Simulation summary

Calculations on double perovskite Ba2ScTaO6 with HSE06 yield a computed band gap of 4.70 eV. Experiment gives Ba2ScTaO6 (Fm-3m) a band gap of 4.66 eV (powder, diffuse reflectance).
Calculations on La4IrO7 in C2/m with r2SCAN yield a computed band gap of 0.00 eV.
With r2SCAN, we obtain for Fe3Co3Si2 in Pmmm a computed band gap of 0.00 eV.
Calculations on Ca8Pt6BNF48 in R-3 (no spin) with r2SCAN0 yield a computed band gap of 5.97 eV.
With DD-r2SCANH with spin-orbit coupling, we obtain for cesium hexahydroperoxostannate (Cs2SnO12H6) in P-3 a computed band gap of 7.25 eV.
Calculations on SbB3O6 in C2 with HSE06 yield a computed band gap of 5.25 eV.
Calculations on Ba2S3 in I41md with evGW0 yield a computed band gap of 3.63 eV.
Calculations on pyrochlore lanthanum hafnate with HSE06 yield a computed band gap of 5.95 eV. Experiment gives La2Hf2O7 (Fd-3m) a band gap of 5.6 eV (film, photoconductivity).